DFT results

Compound, Space group, Method, Cell volume per atom [Å³/atom], measured
Sc₂AgSi₂, #127, DFT (LDA), 16.9, -
IrSnTe, P21/c, DFT (r2SCAN), 22.7, -
gallium arsenide, #136, DFT (r2SCAN), 24.0, GaAs (F-43m): volume 22.59 Å³/atom (diffraction)
rutile germanium dioxide, -, PBEsol+D3(BJ), 9.4, volume 9.23 Å³/atom (diffraction)